DFT results

## TiTaW$_2$ [No. 123]
SevenNet-0 (machine-learned potential) results
lowest zone-centre optic mode frequency (negative when imaginary): 49.05 cm⁻¹

## GeMoCSn [No. 25]
PET-OMat-S (machine-learned potential) results
formation energy from the elements: 0.64 eV atom⁻¹

## Ti$_2$NbVSi$_8$ [No. 21]
DFT-PBE results
formation energy from the elements: -0.53 eV atom⁻¹

## NbAsP [No. 8], [010] axis strained by -2.25%, remaining dimensions unchanged
PW91 results
density of states within about 0.4 eV of the Fermi energy: 0.152 states/eV per atom

## ordered W$_{0.5}$Mo$_{0.5}$O$_3$ [No. 6], ε$_{biax}$ = -3% in the (001) plane
rVV10 results
lattice parameter a: 3.759 Å
b: 3.633 Å
unit-cell edge length c: 7.662 Å
density: 6.114 g/cc
mean nearest-neighbour (NN) spacing: 1.786 Å
d$_{min}$(O–first shell): 1.685 Å

## Ag$_2$H$_2$OS [No. 6]
PBE+U results
remark: doubtful: it relaxed to a cell whose proportions differ from the given one's by over 8%
cell volume per atom: 15.4 Å³ per atom

## epsilon-molybdenum trioxide, [010] axis strained by +1%, remaining dimensions unchanged
rev-vdW-DF2 results
total energy per atom referenced to zero strain: 0.831 meV atom⁻¹
applied uniaxial stress (σ > 0 for tension): 2.576 GPa

## Y2HfGeO7 [Cm]
MACE-MPA-0 (machine-learned potential) results
remark: without LO-TO splitting
maximum zone-center phonon frequency (no LO-TO splitting): 816 cm⁻¹

## InBP$_2$ [No. 160], ε$_{biax}$ = -3% in the (10$\bar{1}$0) plane
DFT-PBE results
calculated VBM–CBM gap: 0.00 eV

## hcp copper
DFT (r2SCAN) results
density of states within about 0.2 eV of the Fermi energy: 0.309 states/eV per atom
mean Fermi speed: 10.11 10⁵ m/s
G$_{VRH}$: 56.53 GPa
Young's modulus E in the Hill approximation: 151.8 GPa
stiffness matrix element C11: 243.4 GPa
stiffness matrix element C12: 137.8 GPa
observed: Cu (Fm-3m): shear modulus = 44 GPa (approximate value), Young's modulus = 124 GPa (wire)

## scandium nitride [No. 194], initial symmetry P$\bar{3}$m1
DFT-PBE results
density of states within about 0.2 eV of the Fermi energy: 0.080 states/eV per atom
G$_{VRH}$: 104.9 GPa
Young's modulus E in the Hill approximation: 265.4 GPa
energy relative to the rock-salt phase: 255.5 meV atom⁻¹
VRH Poisson's ratio: 0.265
v$_L$ (polycrystal): 8.809 km/s

## Co$_3$Te$_4$ [No. 227], ε$_{biax}$ = +3% in the (001) plane
LDA (VWN) results
magnetic moment per atom: 0.00 μ_B/atom

## TaRuCoAl [P4mm]
DFT-PBE results
cell volume per atom: 14.1 Å³ per atom

## pyrargyrite silver thioantimonite, ε$_{biax}$ = +1.2% in the (0001) plane
PET-OMat-S+D3(BJ) (machine-learned potential) results
total energy per atom referenced to zero strain: 0.306 meV atom⁻¹
half-trace of the in-plane stress tensor (compression negative): 0.200 GPa

## Mo2S3Se [P3m1], -3% uniaxial strain along [1-100]
rSCAN results
remark: doubtful: it includes the strain energy of another functional's geometry
total energy per atom referenced to zero strain: 19.43 meV atom⁻¹

## FeCoPdNi [No. 47]
PW91 results
density of states within about 0.2 eV of the Fermi energy: 0.715 states/eV per atom
mean Fermi speed: 3.462 10⁵ m/s
spin polarization ratio near the Fermi energy: -59.06 %
maximum spin magnetic moment on a single atom: 2.953 μB

## AlInO$_3$ [No. 167]
SevenNet-l3i5 (machine-learned potential) results
incompressibility: 171 GPa

## zinc-blende beryllium oxide, ε$_{biax}$ = +0.8% in the (111) plane
GW (G0W0 from PBE) results
calculated VBM–CBM gap: 9.26 eV
observed: unstrained BeO (P63mc): band gap = 10.4 eV

## lanthanum lutetium oxide [No. 156]
MACE-MPA-0+D3(BJ) (machine-learned potential) results
remark: without LO-TO splitting
maximum zone-center phonon frequency (no LO-TO splitting): 548 cm⁻¹

## In$_2$GaAlSe$_6$ [No. 187]
DFT-PBEsol results
remark: doubtful
G$_{VRH}$: 19.35 GPa
Young's modulus E in the Hill approximation: 52.80 GPa
stiffness matrix element C11: 86.21 GPa
stiffness matrix element C12: 69.37 GPa
stiffness matrix element C13: 37.42 GPa
stiffness matrix element C33: 122.3 GPa

## orthorhombic strontium zirconate [No. 62]
DFT-PBEsol results
cell volume per atom: 13.7 Å³ per atom
observed: volume = 13.79 Å³/atom (diffraction)

## Sc$_2$InGaY$_2$N$_6$ [No. 5]
PET-MAD-S 1.6+D3(BJ) (machine-learned potential) results
cell volume per atom: 12.3 Å³ per atom

## Hf$_2$ZrSiO$_8$ [No. 65], lattice fixed to that of Hf$_2$ZrTiO$_8$
HSEsol results
calculated minimum direct band gap: 4.034 eV

## LiRhAl$_2$ [No. 225], ε$_{biax}$ = +1% in the (001) plane
DFT-PBEsol results
lowest zone-centre optic mode frequency (negative when imaginary): 209.6 cm⁻¹

## GaIn$_5$N$_6$ [No. 156], ε$_{biax}$ = -1.5% in the (11$\bar{2}$0) plane
DFT-PBE results
cell volume per atom: 15.1 Å³ per atom

## TaSiC$_2$ [No. 156], ε$_{biax}$ = +1% in the (10$\bar{1}$0) plane
SevenNet-l3i5 (machine-learned potential) results
cell volume per atom: 12.5 Å³ per atom

## CaCu5-type LaCu$_5$ [No. 191]
DFT-PBE results
remark: doubtful: it includes the strain energy of another functional's geometry
formation energy from the elements: -0.12 eV atom⁻¹
observed: formation enthalpy = -75.7 kJ/mol, or -0.131 eV/atom (298 K)

## Ti$_2$CGe MAX phase [No. 194], under uniaxial strain of -2.25% in the [0001] direction
DFT-PBEsol results
total energy per atom referenced to zero strain: 6.036 meV atom⁻¹
applied uniaxial stress (σ > 0 for tension): -6.072 GPa

## iodine, two-dimensional structure
PBE+D3 results
density of states within about 0.4 eV of the Fermi energy: 0.539 states/eV per atom

## YSc$_4$InN$_6$ [No. 8]
DFT (r2SCAN) results
cell volume per atom: 12.2 Å³ per atom

## ordered ZrSe$_{0.5}$Te$_{1.5}$ [No. 156]
rev-vdW-DF2 results
cell volume per atom: 29.1 Å³ per atom

## Sr$_2$TiSnO$_6$ [No. 87]
DFT-PBEsol results
remark: doubtful
directionally averaged hole effective mass (harmonic mean): 1.732 mₑ